First-principles data

[AFQMC on the volume (with the RPA's size correction)] aluminum orthoarsenate (AlAsO4) (P-421m, #113): V_0 (AFQMC) = 8.91 Å^3/atom, volume correction ΔV/V from AFQMC = -0.4 %, B_AFQMC = 233 GPa [expt.: AlAsO4 (P3121): volume 13.66 Å³/atom (diffraction); AlAsO4 (low-quartz type, P3121): bulk modulus 36 GPa (single crystal, single-crystal X-ray diffraction in diamond-anvil cell)]
[r²SCAN] B1 Li1 O8 Se2 (P-4, #81): formation energy = -1.21 eV/atom
[r²SCAN] Cd1 Cs3 N1 O5 (P-1, #2): formation energy = -1.11 eV/atom
[r2SCAN+rVV10] InAlNbTe5 (P21) (remark: the magnetic order is undecided): maximum local moment m_max = 0.69 μB, saturation magnetization = 0.04 T, absolute value of the spin polarization at E_F = 33 %, energy of the lowest non-ferromagnetic order relative to the ferromagnetic state = 0.0 meV per magnetic atom
[r²SCAN] O2 Sc2 Sr1 (C2/m, #12): mean atomic volume = 21.4 Å^3/atom
[r2SCAN+rVV10] PbCrO4 (Pnma), (210) surface, no spin: ionisation energy = 7.80 eV
[GGA-PBEsol] ThC (P-3m1): ρ = 11.06 g/cm^3, decomposition energy ΔE_d (compound minus competing phases) = 53 meV/atom, N(E_F) = 0.67 per eV per atom [expt.: ThC (fcc, Fm-3m): density 10.65 g/cm³]
[r2SCAN+U] LiMg2NiO4 (C2/m): formation energy = -2.29 eV/atom
[r2SCAN+rVV10] In3SbS4 (Pmn21): calculated band-gap energy = 1.36 eV
[r2SCAN+rVV10] o-phosphorus(V) oxide(111) surface (remark: may be polar): surface energy γ = 1.07 J/m^2
[r2SCAN+U] β-V2O(PO4) (I41/amd, #141): ρ = 3.92 g/cm^3, decomposition energy ΔE_d (compound minus competing phases) = -32 meV/atom, N(E_F) = 0.06 per eV per atom
[r2SCAN+rVV10] Co1 Ga1 Sb2 (P21/c, #14): formation energy = -0.07 eV/atom
[r2SCAN+U] O12 Ru3 Sn1 Ti2 (I41md, #109): ρ = 6.05 g/cm^3, decomposition energy ΔE_d (compound minus competing phases) = 45 meV/atom
[GGA-PBEsol] Ti3CrCo4Si4 (Pm): mean atomic volume = 12.3 Å^3/atom
[derived from G₀W₀@HSE06] F5 Ge1 I1 Sc1 (Cm, #8), start: HSE06: G₀W₀ quasiparticle gap opening relative to HSE06 = 1.98 eV
[r2SCAN+rVV10] Bi2Zn2Mn3In4Te8 (C2): total magnetic moment per atom = 0.00 μ_B/atom